Calculated properties

PdF2 (P21/c) / r2SCAN / enthalpy of formation -1.4 eV per atom [observed: PdF2 (P42/mnm): formation enthalpy -495 kJ/mol (at 298 K, by solution calorimetry)]
monoclinic TiSmO3Cl (C2/m) / r2SCAN / enthalpy of formation -3.4 eV per atom
trigonal PdNaKC2 (P3m1) / r2SCAN / enthalpy of formation 0.0 eV per atom
L10 ZnNi / PBE / enthalpy of formation -0.3 eV per atom
hexagonal Cu3Ba2O5 (P-62m) / r2SCAN / enthalpy of formation -1.6 eV per atom
monoclinic HgBa2O2I2 (C2/m) / r2SCAN / enthalpy of formation -2.0 eV per atom
NbRh2Zn (I4/mmm) / r2SCAN / enthalpy of formation -0.6 eV per atom
Ba2TaWO6 (Fm-3m) / r2SCAN / enthalpy of formation -2.9 eV per atom
orthorhombic VCa2O4 (Cmce) / r²SCAN+U / enthalpy of formation -3.0 eV per atom
tetragonal Bi3O3ClF2 (P4/nmm) / PBE / enthalpy of formation -1.6 eV per atom
orthorhombic Hf2NaN3 (Immm) / r2SCAN / enthalpy of formation -1.6 eV per atom
monoclinic FeKCl4 (C2) / r²SCAN+U+rVV10 / enthalpy of formation -1.5 eV per atom
Ba2NiRhO6 (R-3m) / r²SCAN+U / enthalpy of formation -1.9 eV per atom
LiLu (Pm-3m) / r2SCAN / enthalpy of formation 0.2 eV per atom
monoclinic PdCu2Cl6 (C2/m) / r²SCAN+rVV10 / enthalpy of formation -0.7 eV per atom
tetragonal Be11C4N2 (I4/mmm) / r2SCAN / enthalpy of formation -0.5 eV per atom
rhombohedral Cd17Sr2 (R-3m) / r2SCAN / enthalpy of formation -0.2 eV per atom
fcc ScH2 / PBE / enthalpy of formation -0.7 eV per atom [observed: formation enthalpy -200 kJ/mol]
orthorhombic CmPtAl (Pnma) / r2SCAN / enthalpy of formation -1.1 eV per atom
beta-Li2TiO3 (C2/c) / r2SCAN / enthalpy of formation -2.9 eV per atom [observed: formation enthalpy -1670.7 kJ/mol (298.15 K)]
Li5Mn3F12 (P1) / r²SCAN+U / enthalpy of formation -3.0 eV per atom
tetragonal PdRuHf2Sb2 (I-42d) / PBE / enthalpy of formation -0.7 eV per atom
trigonal SrGe2Br4 (P-3m1) / r²SCAN+rVV10 / enthalpy of formation -1.2 eV per atom
rhombohedral SbOCl9 (R3) / r²SCAN+D4 / enthalpy of formation -0.4 eV per atom